Simulation summary

crystal  symmetry  method  result  experimental value
trirutile LiNbWO₆  -  DFT (PBEsol)  unit-cell edge length a 4.685 angstrom; c lattice constant 9.264 angstrom; mass density 6.200 g/cm³; mean NN distance 1.891 angstrom; closest atom–atom distance 1.763 angstrom  a = 4.682, c = 9.275 Å (diffraction)
NbGe₂ (niobium digermanide)  P3₂12  DFT (PBEsol)  unit-cell edge length a 4.942 angstrom; c lattice constant 6.756 angstrom  -